Task: estimate the PBE+D3(BJ) result for TaMoS2Se2 (P3m1).
Answer: volume 19.3 Å³/atom

Task: estimate the r²SCAN+D3(BJ) result for tetragonal In₂SbBi (No. 99).
Answer: N(E) within ~0.2 eV of E_F 0.222 states/eV per atom and Fermi velocity averaged over the Fermi surface 7.013 10⁵ m/s

Q: What does PBE give for trigonal TiO₂ (No. 152)?
A: The volume is 20.1 Å³/atom.
As measured, TiO2 (P42/mnm) has a volume of 10.39 Å³/atom (300 K, diffraction).

Task: estimate the r2SCAN result for rhombohedral YSc₃InN₅ (No. 160) (remark: doubtful: it includes the strain energy of another functional's geometry).
Answer: ΔH_f -1.68 eV atom⁻¹

Q: What does PBE0 give for WZ AlAs?
A: The calculated electronic band gap is 3.12 eV.
As measured, AlAs (phase not stated) has a band gap of 2.2 eV (at 0 or 4 K).

Task: estimate the PBEsol result for OsNi2Si (Fm-3m).
Answer: ΔH_f 0.08 eV atom⁻¹

Q: What does PBEsol give for cubic Ba₂HfRuO₆ (No. 225)?
A: The magnetization M is 0.20 μB per atom.

Task: estimate the LDA result for a two-dimensional (2D) nanosheet of Sn₂SiGeSe₈ (+1.2% biaxial strain in its plane).
Answer: ionization energy 5.93 eV

Task: estimate the PBE+U result for monoclinic Li₃Eu₂NbC₄ (No. 15).
Answer: volume 14.9 Å³/atom

Q: What does PBEsol give for BiCrO3 (P4mm) (at 6 GPa)?
A: The a is 3.797 Å, the c-axis lattice parameter is 3.932 Å, the ρ_calc is 9.050 g/cc and the mean NN distance is 1.994 Å.
When BiCrO3 (perovskite, C2/c) at ambient pressure is measured, the density is 8.715 g/cm³ (from unit-cell volume).

Task: estimate the rev-vdW-DF2 result for CdPb5S6 (Cmm2).
Answer: calculated minimum direct band gap 0.609 eV

Q: What does LDA give for monoclinic SrSnS₂ (No. 14) (on the lattice of BaSnS2)?
A: The hole effective mass m_h* harmonically averaged over directions is 0.271 m0.

Q: What does LDA give for hexagonal MoN (No. 194) (-0.8% biaxial strain in the (10-10) plane)?
A: The N(E) within ~0.2 eV of E_F is 0.392 states/eV per atom.

Q: What does r2SCAN give for beta1-Cu₃Al?
A: The N(E) within ~0.2 eV of E_F is 0.255 states/eV per atom, the Fermi velocity averaged over the Fermi surface is 12.32 10⁵ m/s, the G_VRH is 43.42 GPa, the VRH Young's modulus is 118.9 GPa, the C11 is 159.7 GPa and the C12 is 148.1 GPa.
Experiment gives Cu3Al (bcc, Im-3m) a Young's modulus of 81.4 GPa (polycrystal, 873 K).

Q: What does PBEsol give for monoclinic Sr₂ScNbO₆ (No. 15)?
A: The calculated electronic band gap is 3.04 eV.

Task: estimate the MACE-MPA-0 (machine-learned potential) result for Cu2TeSe (P-6m2) (-1% biaxial strain in the (0001) plane) (remark: doubtful: it relaxed to a cell whose proportions differ from the given one's by over 8%).
Answer: volume 19.1 Å³/atom

Q: What does PBE give for NiRu (R-3m)?
A: The N(E) within ~0.2 eV of E_F is 1.526 states/eV per atom and the Fermi velocity averaged over the Fermi surface is 3.061 10⁵ m/s.

Q: What does PBE give for orthorhombic Pb₃Si₅ (No. 25)?
A: The calculated electronic band gap is 0.00 eV.

Q: What does optB88-vdW give for trigonal TiPtS₂Se₂ (No. 156)?
A: The N(E) within ~0.4 eV of E_F is 0.231 states/eV per atom.

Task: estimate the PBE0@PBE result for beta-SnF2 (P212121).
Answer: calculated electronic band gap 4.79 eV

Q: What does PBE give for Cd2SSe (P3m1) (-3% biaxial strain in the (0001) plane)?
A: The volume is 27.2 Å³/atom.

Q: What does r2SCAN give for orthorhombic PbTiO₃ (No. 38) (remark: doubtful: it includes the strain energy of another functional's geometry)?
A: The total-energy difference E − E_R3m is -1.70 meV atom⁻¹.

Q: What does GFN1-xTB (tight binding) give for ZrSe2 (P-3m1) (at 3 GPa) (remark: doubtful: it relaxed to a cell whose proportions differ from the given one's by over 8%)?
A: The volume is 23.0 Å³/atom.

Q: What does HSE06@PBE give for hexagonal Ge₃Sn₃N₈ (No. 174) (+1.2% biaxial strain in the (0001) plane)?
A: The calculated minimum direct band gap is 1.562 eV.

Task: estimate the PET-OMat-S (machine-learned potential) result for alpha-NiS (+2.4% biaxial strain in the (0001) plane, other dimensions held) (remark: without LO-TO splitting).
Answer: maximum zone-center phonon frequency (no LO-TO splitting) 258 cm⁻¹
In experiments on unstrained NiS (R3m), the highest zone-centre phonon is 370 cm⁻¹ (Raman).

Q: What does r2SCAN give for monoclinic PtPd₃Ge₂Si₂ (No. 6)?
A: The a is 5.673 Å, the unit-cell edge length b is 3.569 Å, the c-axis lattice parameter is 6.152 Å, the ρ_calc is 9.541 g/cc, the mean NN distance is 2.450 Å and the angle β between the conventional lattice vectors a and c is 90.19 °.

Q: What does LDA give for trigonal PbZnSSe (No. 156)?
A: The ΔH_f is -0.50 eV atom⁻¹.

Q: What does PBEsol give for hexagonal In₂GaAlO₆ (No. 187)?
A: The hole effective mass m_h* harmonically averaged over directions is 1.780 m0.

Q: What does rev-vdW-DF2 give for monoclinic GaB₂N₂P (No. 8) (at 5 GPa)?
A: The volume is 11.7 Å³/atom.

Q: What does r²SCANh give for ZnHg2STe2 (P3m1) (on the lattice of CdHg2STe2) (remark: doubtful: the run may have ended in a false, metastable or unconverged electronic or spin state)?
A: The calculated minimum direct band gap is 0.243 eV.

Q: What does r2SCAN give for hexagonal CdS (No. 186) (on the lattice of CdSe)?
A: The C33 is 64.33 GPa, the C44 is 17.12 GPa, the Poisson's ratio (Voigt–Reuss–Hill average) is 0.252, the polycrystalline longitudinal elastic wave velocity v_l is 3.733 km s⁻¹, the S-wave velocity of the polycrystalline material is 2.149 km s⁻¹ and the Debye temperature (elastic) is 231.6 K.
Experimentally, unstrained CdS (P63mc) has a Poisson's ratio of 0.38, a longitudinal speed of sound of 4.47 km/s and a transverse speed of sound of 1.76 km/s. Experimentally, unstrained CdS (hexagonal, P63mc) has a C33 of 93.6 GPa (single crystal, constant electric field) and a C44 of 14.7 GPa (single crystal, 293 K, ultrasonic). Experimentally, unstrained CdS (wurtzite, P63mc) has a Debye temperature of 215 K (calorimetric, low-temperature limit).

Q: What does PBEsol+U give for tetragonal NiTa₂O₆ (No. 136) (no spin)?
A: The volume is 11.1 Å³/atom.
When NiTa2O6 (P42/mnm) is measured, the volume is 11.33 Å³/atom (diffraction).